Computed values

According to diffusion Monte Carlo on cohesion (with LDA's fixed nodes, against r2SCAN+rVV10), monoclinic ClF (P2$_{1}$/c, monoclinic) has a DMC correction to the cohesive energy of -0.29 eV per atom.
At the r2SCAN+rVV10 level, trigonal Rb$_{2}$LiCoBr$_{6}$ (P$\bar{3}$m1, trigonal) shows an E$_{f}$ of -1.36 eV per atom.
Measurements on FeF2 (P42/mnm) find an ordered moment of 4 μB (for Fe, 23 K). Measurements on FeF2 (amorphous) find a saturation moment per atom of 1.3 μB (film, approximate; saturated at high field, below 21 K, magnetization). At the PBE level, orthorhombic FeF$_{2}$ (Pbca, orthorhombic) shows a largest local moment of 3.33 μB, a J$_{s}$ of 0.00 T and an energy advantage of parallel spin alignment over the best alternative arrangement of -35 meV per magnetic atom.
At the r2SCAN level, orthorhombic K$_{2}$Cr$_{3}$As$_{3}$ (Amm2, orthorhombic) (spin polarisation off) shows a mass per unit volume of 4.29 g/cm^3, an E$_{coh}$ of 2.89 eV per atom and a density of states at the Fermi level of 0.44 per eV per atom.
According to r2SCAN, URuB4 (Cmmm) has a largest local moment of 1.53 μB, a J$_{s}$ of 0.00 T, a modulus of the electron spin polarization P(E$_{F}$) of 0.0 % and an energy advantage of parallel spin alignment over the best alternative arrangement of -5 meV per magnetic atom.
At the r2SCAN+rVV10 level, rhombohedral Sr$_{2}$CaBr$_{6}$ (R$\bar{3}$, rhombohedral) shows a mass per unit volume of 3.66 g/cm^3, an energy relative to competing phases of 45 meV/atom and an E$_{coh}$ of 3.99 eV per atom.
At the r2SCAN level, monoclinic NiAsP (Cc, monoclinic) shows a calculated VBM–CBM gap of 0.67 eV.
According to r2SCAN, CuAuO2 (P21/c) has an E$_{f}$ of -0.38 eV per atom.
At the r2SCAN+U level, hexagonal Ni$_{4}$MnO$_{5}$ (P6$_{3}$/mmc, hexagonal) shows a mass per unit volume of 6.47 g/cm^3 and an energy relative to competing phases of 35 meV/atom.
At the a study of an altermagnet's splitting in HSE06 (with r2SCAN+U's k-mesh correction) level, tetragonal CoF$_{3}$ (P4$_{2}$/mnm, tetragonal) shows an average altermagnetic splitting ⟨ΔE⟩ from HSE06 of 0.045 eV.
At the r2SCAN level, monoclinic Rb$_{4}$CrSe$_{3}$ (Cc, monoclinic) shows a largest local moment of 3.35 μB, a J$_{s}$ of 0.00 T and an energy advantage of parallel spin alignment over the best alternative arrangement of -1 meV per magnetic atom.
At the r2SCAN level, rhombohedral LiMnIO$_{6}$ (R$\bar{3}$, rhombohedral) shows a calculated minimum direct band gap of 2.51 eV.
According to r2SCAN+U, rhombohedral CrSbO$_{3}$ (R$\bar{3}$, rhombohedral) has a largest local moment of 2.40 μB, a J$_{s}$ of 0.00 T and an energy advantage of parallel spin alignment over the best alternative arrangement of -46 meV per magnetic atom.
According to HSE06, cubic perovskite TlMnCl3 (Pm-3m) has a calculated minimum direct band gap of 5.14 eV.
According to r2SCAN, monoclinic CuAlF$_{5}$ (P2/m, monoclinic) has a calculated minimum direct band gap of 1.96 eV.
At the r2SCAN level, KVO2F (Pmm2) shows a calculated VBM–CBM gap of 0.99 eV.
At the PBE level, monoclinic Ca$_{2}$MgTeO$_{6}$ (P2$_{1}$/c, monoclinic) shows an E$_{f}$ of -2.29 eV per atom.
At the PBE level, Nb3W (Pm-3n) shows a mass per unit volume of 10.73 g/cm^3, an E$_{coh}$ of 7.27 eV per atom and a density of states at the Fermi level of 1.32 per eV per atom.
At the r2SCAN+U level, monoclinic NaFeRh$_{2}$O$_{8}$ (P2/c, monoclinic) shows a cell volume per atom of 11.4 Å3/atom.
According to r2SCAN, melilite Sr$_{2}$CoSi$_{2}$O$_{7}$ has a mass per unit volume of 4.02 g/cm^3, an energy relative to competing phases of 7 meV/atom and an E$_{coh}$ of 6.05 eV per atom.
At the r2SCAN level, tetragonal LaAsO$_{4}$ (I4$_{1}$/amd, tetragonal) shows a modulus of rigidity (G) of 37 GPa and a modulus of elasticity in tension of 99 GPa.
According to r2SCAN+rVV10, tetragonal AgVO$_{3}$ (I4$_{1}$md, tetragonal) has a net magnetization of 0.00 μ_B/atom.
According to r2SCAN, trigonal CaMnZnSb$_{2}$ (P$\bar{3}$m1, trigonal) has a net magnetization of 0.00 μ_B/atom.
According to r2SCAN, cubic NpIn$_{3}$ (Pm$\bar{3}$m, cubic) has a cell volume per atom of 24.9 Å3/atom.
According to r2SCAN, LaPdSi (P4/nmm) has a cell volume per atom of 21.9 Å3/atom.
According to r2SCAN, cubic Ba$_{2}$UHfO$_{6}$ (Fm$\bar{3}$m, cubic) has a calculated minimum direct band gap of 0.72 eV.
At the r2SCAN level, rhombohedral Ba$_{2}$La$_{2}$ZnW$_{2}$O$_{12}$ (R$\bar{3}$, rhombohedral) shows a mass per unit volume of 7.60 g/cm^3, an energy relative to competing phases of 4 meV/atom and an E$_{coh}$ of 6.31 eV per atom.
According to HSEsol, monoclinic LuAgMg$_{3}$S$_{5}$ (Cm, monoclinic) has a calculated minimum direct band gap of 3.65 eV, a mass per unit volume of 4.64 g/cm^3 and an energy relative to competing phases of 31 meV/atom.
At the HSE06 level, alpha-LiGaO$_{2}$ shows an E$_{f}$ of -2.05 eV per atom.
In experiments on KLaTe2 (R-3m), the volume is 38.36 Å³/atom (diffraction). According to PBE, rhombohedral KLaTe$_{2}$ (R$\bar{3}$m, rhombohedral) has a cell volume per atom of 39.7 Å3/atom.
At the r2SCAN+D3 level, defect chalcopyrite ZnGa$_{2}$Se$_{4}$ (I$\bar{4}$, tetragonal) shows a net magnetization of 0.00 μ_B/atom.
At the r2SCAN level, tetragonal YCoN$_{2}$ (P4/mmm, tetragonal) (remark: the magnetic order is undecided) shows a net magnetization of 0.00 μ_B/atom.